First-principles data

PBE+D3(BJ) gives WSeTe (P6_3mc) (biaxially strained by -1.5% in the (0001) plane) a volume per atom of 21.4 Å³/atom.

DFT-PBE predicts that ordered ZrSi0.25Ge0.75 (Pmm2) has a volume per atom of 21.4 Å³/atom.

Measurements on NbN (P-6m2) find a volume of 10.44 Å³/atom (diffraction). DFT-PBE predicts that WC-type NbN has a volume per atom of 10.9 Å³/atom.

DFT-PBEsol gives HfMn3Fe3Ge6 (P2) ([100] axis strained uniaxially by +1%) a volume per atom of 13.3 Å³/atom.

Experimentally, GeO2 (P42/mnm) at ambient pressure has a volume of 9.26 Å³/atom (diffraction). DFT-PBE predicts that GeO2 (P41212) (at 4 GPa) has a volume per atom of 13.4 Å³/atom.

SevenNet-l3i5 (machine-learned potential) gives SrZrN2 (P4/nmm) (20 GPa) a volume per atom of 15.0 Å³/atom.

Experiment gives unstrained Si3N4 (P63/m) a volume of 10.39 Å³/atom (200 K, diffraction). DFT (r2SCAN) predicts that β-Si3N4 ([0001] axis strained uniaxially by +1%) has a volume per atom of 10.5 Å³/atom.

In experiments on CoPt (P4/mmm) at ambient pressure, the volume is 13.34 Å³/atom (diffraction). PET-OMat-S (machine-learned potential) gives Bh CoPt (P-6m2) (2 GPa) a volume per atom of 13.4 Å³/atom.

GFN1-xTB (tight binding) gives InGa2N3 (P6_3mc) a volume per atom of 14.3 Å³/atom.

DFT-PBEsol gives Cd3Zn3S5Se (P3m1) ([11-20] axis strained uniaxially by +2%) a volume per atom of 22.6 Å³/atom.

DFT (r2SCAN) gives Sr2HfGeO6 (Fm-3m) a volume per atom of 12.3 Å³/atom.

DFT-PBE gives ordered Hf0.25Zr0.75O2 (Amm2) a volume per atom of 11.5 Å³/atom.